- Mg2GeO4 (magnesium orthogermanate) in Fd-3m, No. 227, (211) face: r²SCAN surface energy σ 1.90 J m-2
- LaPtAl3 in I4mm, No. 107, (101) face: r²SCAN surface energy σ 1.47 J m-2
- Na3WN3 in Cc, No. 9: HSE06 calculated minimum direct band gap 2.88 eV
- Ba3Ru2O7 in I4/mmm: r²SCAN V/N 14.4 Å^3/atom
- Y2AgTe in Cmcm, No. 63, (010) face: r²SCAN WF 3.57 eV
- Sr3Ga2O6 in I4/mmm, No. 139: r²SCAN (on a learned potential's structures, which DFT didn't relax again where its forces were small, with any size correction from that potential's own relaxations) interstitial Cu migration barrier along the lowest-energy path 0.256 eV
- YMg2Pd5 in I4/mmm, No. 139: r²SCAN theoretical density 8.45 g cm⁻³, ΔE vs. competing phases 24 meV atom⁻¹, crystal binding energy relative to isolated atoms 4.28 eV/atom, DOS at the Fermi level 0.28 per eV per atom
- Ca2NiCoSi4O12 in C2, No. 5: r²SCAN+U max. atomic moment 2.63 Bohr magnetons, spontaneous magnetization 0.00 T, ferromagnetic stabilization energy relative to the lowest competing magnetic order -2 meV per magnetic atom
- CTe2 (carbon ditelluride) in I-42d, No. 122, spin-restricted: r²SCAN+rVV10 V/N 24.6 Å^3/atom
- SrYScTe4 in P2/m, No. 10, (111) face: the study of adsorption in HSE06 (starting from r²SCAN's structures) adsorption energy E_ads of CO calculated with the HSE06 hybrid functional -0.61 eV
- monoclinic niobium ditelluride in C2/m, No. 12: rev-vdW-DF2 V/N 26.2 Å^3/atom; vs lab value: volume = 26.20 Å³/atom (diffraction)
- La5Cu6 in Cmmm, No. 65, (001) face, slab: large: RPBE DFT-RPBE adsorption energy E_ads of S -3.17 eV
- BaAl4O7 in Pnma, No. 62: HSE06 calculated bandgap energy 6.03 eV
- InSbSe in Pnma: r²SCAN+rVV10 incompressibility 29 GPa
- LiY3Zn2 in P-3m1, (10-11) surface: r²SCAN WF 2.79 eV
- In7CrSi4F24 in P-43m: PBE0 (remark: the magnetic order is undecided) max. atomic moment 4.55 Bohr magnetons, spontaneous magnetization 0.09 T, ferromagnetic stabilization energy relative to the lowest competing magnetic order 0.0 meV per magnetic atom
- CsTbMgTe3 in Cmcm, start: r²SCAN: GW (G0W0@r²SCAN) (remark: 4f levels left out) calculated bandgap energy 3.24 eV
- SnSi15F64 in P-43m, No. 215, (110) face: r²SCAN+rVV10 surface energy σ 0.11 J m-2
- NiPt3Si4 in P2_1/m, No. 11: LDA theoretical density 11.29 g cm⁻³, ΔE vs. competing phases 5 meV atom⁻¹, DOS at the Fermi level 0.27 per eV per atom
- Sc3NiC4 in Immm, No. 71: r²SCAN formation enthalpy -0.54 eV/atom
- Sc5Ge3 in P6_3/mcm, No. 193: PBEsol theoretical density 4.70 g cm⁻³, DOS at the Fermi level 0.59 per eV per atom
- Y9In3N2 in P-3m1, (0001) surface: the study of adsorption in HSE06+D4 (starting from r²SCAN's structures) E_ads(H) from HSE06+D4 -1.46 eV, E_ads(N) from HSE06+D4 -3.08 eV, difference in adsorption energies ΔE_ads(H) − ΔE_ads(N) from D4-corrected HSE06 1.62 eV
- Mg2Ga2Te2S3 in P-3m1, No. 164: r²SCAN+rVV10 formation enthalpy -1.03 eV/atom
- EuAg4Ga in Cmmm: r²SCAN incompressibility 75 GPa
- Fe12Rh in R-3, No. 148, (4-3-11) face: r²SCAN surface energy σ 2.52 J m-2
- Sc5Te8 in C2/m, No. 12: r²SCAN theoretical density 5.16 g cm⁻³, ΔE vs. competing phases 29 meV atom⁻¹, crystal binding energy relative to isolated atoms 4.30 eV/atom, DOS at the Fermi level 0.30 per eV per atom
- tetragonal barium molybdate, (101) face: r²SCAN+U+rVV10 surface energy σ 0.68 J m-2
- CuAlSnS4 in Imma, No. 74, (001) face: r²SCAN surface energy σ 0.50 J m-2
- Sr3Rh8B6 in Fmmm: r²SCAN (remark: −2.45 eV on another face) energy of sulfur adsorption with the regularized-restored SCAN (r²SCAN) functional -3.29 eV
- InGeSe in R-3m, No. 166: r²SCAN+rVV10 elongation of the Wulff polyhedron 1, equilibrium morphology flatness 5.32, Wulff area fraction of the main facet family 74 %, weighted surface energy γ̄ (Wulff shape) 0.29 J m-2, 5 nm particle formation energy -0.329 eV/atom, sphericity of the equilibrium crystal shape 0.59
- BaAg2GeS4 in I-42m, No. 121: DD-r²SCANH with spin-orbit coupling Eg^dir − Eg (DD-r2SCANH) 0.42 eV
- CdAlSbSe in R3m, No. 160, substitutional rhodium impurity at the cadmium site: the study of a defect in HSE06 (in r²SCAN's lattice) defect acceptor ionization energy EA − EV calculated with HSE06 0.90 eV, depth of the deepest CTL from the closest band edge (HSE06 hybrid functional) 0.38 eV